DFT results

Calculations on YBiO [I4/mmm] with r²SCAN+rVV10 yield a total magnetic moment per atom of 0.0 μB per atom.
With DFT-r2SCAN, we obtain for GdO [P4/mmm] (remark: the magnetic order is undecided) a total magnetic moment per atom of 2.0 μB per atom.
With r²SCAN+U, we obtain for BaTi8O16 [C2/c] a ΔH_f of -3.3 eV atom⁻¹.
With r²SCAN+rVV10, we obtain for InPtS₄ [P3̄m1, #164] a ρ of 5.96 g cm⁻³, a signed distance to the hull of all other phases (positive above) of 87 meV atom⁻¹ and a cohesive energy of 3.97 eV atom⁻¹.
With DFT-r2SCAN, we obtain for Mn [P4₁32, #213] an average volume per atom of 14 Å3/atom. Experiment gives Mn (P4132) a volume of 12.59 Å³/atom (diffraction).
Calculations on Sb₂Sr₂Te₃ [C2/c, #15] with rev-vdW-DF2 yield a ΔH_f of -0.9 eV atom⁻¹.
With DFT-r2SCAN, we obtain for Fe₃Mn₄Mo [R3̄m, #166] an average volume per atom of 14 Å3/atom.
Calculations on C₇₉Li₈Ti₉ [Cmmm, #65] with DFT-r2SCAN yield a shear modulus μ of 101 GPa and a Young's modulus of 242 GPa.
Calculations on Rb6BaI8 [Fm-3m] with diffusion Monte Carlo on cohesion (with LDA's fixed nodes) yield a DMC atomization energy per atom of 2.99 eV atom⁻¹.
With r²SCAN+U, we obtain for MnO₄Pb₂ [P4̄2₁c, #114] an average volume per atom of 15 Å3/atom. Experimentally, it has a volume of 14.98 Å³/atom (diffraction).
Calculations on F₁₅Mn₂MoTc₂ [Cc, #9] with r²SCAN+U yield a total magnetic moment per atom of 0.0 μB per atom.
Calculations on AlB2-type ZrB2 [P6/mmm] with DFT-r2SCAN yield a critical shear strain γ_c at peak stress of 30 % and an ideal strength τ_max for (001)[100] shear of 42.3 GPa.
Calculations on C₂NbTi₂ [R3̄m, #166] with DFT-r2SCAN yield a total magnetic moment per atom of 0.1 μB per atom.
With DFT-r2SCAN, we obtain for Ni₃Pd₄Zn [P4/mmm, #123] an average volume per atom of 13 Å3/atom.
Calculations on the (112̄3) facet of Mn₆O₇Zn [R3, #146] with r²SCAN+U (remark: may be polar) yield an E_surf of 1.3 J m-2.
With DFT-r2SCAN, we obtain for HfSr₂Zn [Cmcm, #63] (remark: the magnetic order is undecided) a total magnetic moment per atom of 0.1 μB per atom.
With DFT-r2SCAN, we obtain for SiSn₄ [P6̄m2, #187] a total magnetic moment per atom of 0.0 μB per atom.
With DFT-r2SCAN, we obtain for 2H-CuScO2 [P63/mmc] (no spin) an average volume per atom of 13 Å3/atom. Experimentally, CuScO2 (P63/mmc) has a volume of 12.77 Å³/atom (100 K, diffraction).
With DFT-r2SCAN, we obtain for Bi₄Fe₃MnO₁₂ [Cc, #9] a max. atomic moment of 3.76 Bohr magnetons, a spontaneous magnetization of 0.00 T and a FM stabilisation energy against the most favourable competing order of -199 meV per magnetic atom.
Calculations on CoS₄ScV [I4̄2d, #122] with r²SCAN+rVV10 yield a ΔH_f of -1.3 eV atom⁻¹.
Calculations on AlAsO₆Zn₂ [P2₁/c, #14] with r²SCAN+rVV10 yield a ρ of 4.64 g cm⁻³, a signed distance to the hull of all other phases (positive above) of 76 meV atom⁻¹ and a cohesive energy of 4.70 eV atom⁻¹.
With DFT-r2SCAN, we obtain for I₂Sr [P4₂/nmc, #137] a ΔH_f of -1.9 eV atom⁻¹. Experiment gives I2Sr (Pbca) a formation enthalpy of -558.1 kJ/mol (298 K).
With DFT-r2SCAN, we obtain for Cu₃InO₆ [R3̄m, #166] (remark: the magnetic order is undecided) a max. atomic moment of 0.81 Bohr magnetons, a spontaneous magnetization of 0.16 T, an absolute DOS spin polarization at E_F of 52 % and a FM stabilisation energy against the most favourable competing order of 0.0 meV per magnetic atom.
With DFT-r2SCAN, we obtain for Co₂Fe [I4/mmm, #139] a shear modulus μ of 120 GPa and a Young's modulus of 300 GPa.